{"compound": "TiFeCoPt", "space_group": "P4mm", "system": "+1% uniaxial deformation along [110]", "method": "PET-OMat-S (machine-learned potential)", "volume [Å³ per atom]": 13.6}
{"compound": "ZrNi6Si6", "space_group": "P6/mmm", "system": "-0.75% uniaxial deformation along [0001]", "method": "LDA", "density of states within about 0.4 eV of the Fermi level [states/eV per atom]": 0.554}
{"compound": "Fe5Pt2Ni3", "space_group": "P2/m", "system": "8 GPa", "method": "PBEsol", "volume [Å³ per atom]": 11.5}
{"compound": "GeS (germanium monosulfide)", "space_group": "Fm-3m", "system": "using the GeSe cell parameters", "method": "HSE06", "theoretical smallest direct gap [eV]": 0.627, "measured": "unstrained GeS (Pnma): smallest direct gap = 1.6 eV (single crystal, room-temperature absorption)"}
{"compound": "Nb2SnO6", "space_group": "P-3m1", "system": "4 GPa", "method": "r2SCAN", "volume [Å³ per atom]": 11.2, "measured": "Nb2SnO6 (C2/c) at ambient pressure: volume = 12.87 Å³/atom (diffraction)"}
{"compound": "3C-gallium phosphide", "method": "PET-OMAD-S (machine-learned potential)", "bulk modulus [GPa]": 78, "measured": "bulk modulus = 88.7 GPa"}
{"compound": "In3NSb2", "space_group": "P3m1", "method": "r2SCAN", "remark": "doubtful: it includes the strain energy of another functional's geometry", "formation energy [eV per atom]": 0.15}
{"compound": "RbNaSe", "space_group": "Cmcm", "method": "WC", "remark": "without LO-TO splitting", "highest zone-center phonon [cm⁻¹]": 255}
{"compound": "Hf2TaC3", "space_group": "I4/mmm", "method": "PET-MAD-S 1.6 (machine-learned potential)", "volume [Å³ per atom]": 11.9}
{"compound": "ordered Hf0.5Zr0.5GeO4", "space_group": "P2", "method": "PBEsol", "volume [Å³ per atom]": 10.7}
{"compound": "PbCd2SeTe2", "space_group": "Imm2", "method": "r2SCAN", "theoretical band gap [eV]": 1.29}
{"compound": "ordered Cd0.25Zn0.75O", "space_group": "Amm2", "system": "under biaxial strain of +1.5% in the (001) plane", "method": "PBE", "lattice constant a [Å]": 3.397, "lattice constant b [Å]": 6.849, "lattice constant c [Å]": 9.331, "density [g/cm³]": 5.700, "mean distance to the nearest neighbour [Å]": 2.031, "shortest distance from Zn to its first shell of neighbours [Å]": 1.980}
{"compound": "BaPbZr2O6", "space_group": "Pmm2", "system": "under biaxial strain of +1.5% in the (010) plane", "method": "PBE", "longest distance from Ba to its first shell of neighbours [Å]": 3.187, "strain normal to the (010) plane [%]": -0.920}
{"compound": "ordered In0.5Ga0.5N", "space_group": "P-4m2", "method": "SevenNet-0 (machine-learned potential)", "elastic constant C44 [GPa]": 89.93, "Poisson's ratio (Hill average)": 0.300, "Vickers hardness (empirical estimate) [GPa]": 9.757, "longitudinal speed of sound in a polycrystal [km/s]": 5.961, "transverse speed of sound in a polycrystal [km/s]": 3.183, "elastic Debye temperature [K]": 440.9}
{"compound": "VFe2Co", "space_group": "P4/mmm", "system": "+1.5% uniaxial deformation along [100]", "method": "LDA", "remark": "doubtful", "theoretical band gap [eV]": 0.00}
{"compound": "Pb2ZnSe3", "space_group": "P3m1", "method": "MACE-MPA-0 (machine-learned potential)", "volume [Å³ per atom]": 33.5}
{"compound": "Cd2TiGeO6", "space_group": "R3", "system": "under biaxial strain of -2% in the (0001) plane", "method": "SevenNet-0 (machine-learned potential)", "volume [Å³ per atom]": 11.8}
{"compound": "Ti3Ru5RhAl3", "space_group": "P4mm", "system": "+4.5% uniaxial strain along [100]", "method": "LDA", "density of states within about 0.4 eV of the Fermi level [states/eV per atom]": 0.475}
{"compound": "ordered K0.75Li0.25Ge", "space_group": "Pnma", "method": "PET-OMat-S+D3(BJ) (machine-learned potential)", "volume [Å³ per atom]": 28.4}
{"compound": "SrPbTi2O6", "space_group": "Imm2", "method": "GW (G0W0@PBE)", "theoretical band gap [eV]": 3.65, "measured": "Pb0.5Sr0.5TiO3 (alloy): optical gap = 3.55 eV (film)"}
{"compound": "ReMoS2Se2", "space_group": "P3m1", "method": "LDA", "lowest optical phonon at the zone centre (negative if imaginary) [cm⁻¹]": 32.96}
{"compound": "ordered In0.5Ga0.5As0.75Sb0.25", "space_group": "R3m", "method": "PBEsol", "volume [Å³ per atom]": 26.9}
{"compound": "RuSe2 (ruthenium diselenide)", "space_group": "Pnnm", "system": "-1.6% uniaxial deformation along [010]", "method": "PBE0", "theoretical band gap [eV]": 2.05, "measured": "unstrained RuSe2 (Pa-3): band gap = 0.76 eV (single crystal, optical absorption)"}
{"compound": "ordered Ge1.5Sn1.5N4", "space_group": "R-3m", "system": "under biaxial strain of +2% in the (11-20) plane", "method": "PBEsol", "remark": "doubtful: the gap is so narrow that the bands may be inverted", "hole mass (harmonic mean over directions) [m_e]": 0.721}
{"compound": "Cd4SSe2Te", "space_group": "P3m1", "method": "PET-OMat-S (machine-learned potential)", "lowest optical phonon at the zone centre (negative if imaginary) [cm⁻¹]": 26.65}
{"compound": "PbGe3Si2N8", "space_group": "Pm", "system": "-1.2% uniaxial deformation along [010]", "method": "PBE", "lattice constant a [Å]": 8.015, "lattice constant b [Å]": 3.070, "lattice constant c [Å]": 8.167, "density [g/cm³]": 5.552, "mean distance to the nearest neighbour [Å]": 1.814, "shortest distance from Pb to its first shell of neighbours [Å]": 2.088}
{"compound": "WMoO5", "space_group": "C2/m", "system": "C2/m order with 86% unlike pairs", "method": "PET-OMat-S (machine-learned potential)", "transverse speed of sound in a polycrystal [km/s]": 3.461, "elastic Debye temperature [K]": 476.9}
{"compound": "W3GaN", "space_group": "Pm-3m", "system": "-2.4% uniaxial deformation along [001]", "method": "PBEsol", "volume [Å³ per atom]": 13.4}
{"compound": "HfPt2SSe5", "system": "sheet, -1% uniaxial strain along a shortest lattice vector", "method": "HSE06@PBE", "theoretical band gap [eV]": 1.38}
{"compound": "MgCd2Te3", "space_group": "P3m1", "method": "MACE-MPA-0 (machine-learned potential)", "volume [Å³ per atom]": 36.1}
{"compound": "TiCo2Al", "space_group": "P4/mmm", "system": "-2.4% strain along the [001] axis, no transverse cell relaxation", "method": "SevenNet-0 (machine-learned potential)", "lowest optical phonon at the zone centre (negative if imaginary) [cm⁻¹]": 128.2}
{"compound": "AgCuAl", "space_group": "P3m1", "system": "3 GPa", "method": "PET-OMat-S (machine-learned potential)", "lowest optical phonon at the zone centre (negative if imaginary) [cm⁻¹]": 93.32}